First-principles data

Crystal & Symmetry & Case & Method & Remark & Result & experiment \\
\hline
GeSi6Sn5 & P31m, no. 157 & - & SevenNet-l3i5 (machine-learned potential) & - & polycrystalline longitudinal sound velocity 4.459 km s⁻¹; S-wave velocity of the polycrystalline material 2.494 km s⁻¹; Debye temperature ΘD from the average sound velocity 274.6 K & - \\
MoReS6W & Cm, no. 8 & - & r2SCAN+D3(BJ) & - & lattice parameter along the a axis 16.65 Å; b lattice parameter 3.159 Å; cell length c 6.376 Å; calculated density 6.804 g/cm3; mean NN distance 2.382 Å; angle between the a and c axes of the conventional cell 106.7 ° & - \\
Al2InN7Sc4 & Cm, no. 8 & - & PET-OMAD-S (machine-learned potential) & - & enthalpy of formation -1.49 eV per atom & - \\
CdTe3Zn2 & Cm, no. 8 & neutral zinc on the cadmium site (site 1 of 2), 36 atoms/cell & PBE & - & average displacement of first-nearest-neighbor atoms away from the defect site -0.141 Å; largest displacement of a host atom 0.161 Å & - \\
rock-salt scandium(III) nitride(001) slab & Fm-3m, no. 225 & 15.8 Å thin film & PBE & - & E_surf 1.17 J/m2 & - \\
ferroelectric lithium metaniobate(11-20) slab & - & 5.1 Å thin film & HSE06@PBE & - & calculated band gap 5.50 eV & bulk LiNbO3 (trigonal, R3c): band gap = 4.2 eV (single crystal) \\
AgAuF4 & Fmmm & - & LDA & - & calculated gap between the highest occupied and lowest unoccupied levels 0.255 eV & - \\
copper germanium selenide(010) slab & Cc, no. 9 & 17.6 Å thin film & PBEsol & doubtful: the gap is so narrow that the bands may be crossed or inverted & calculated Eg (direct) 0.137 eV & bulk Cu2GeSe3 (Cc): band gap = 0.81 eV (300 K, optical absorption edge) \\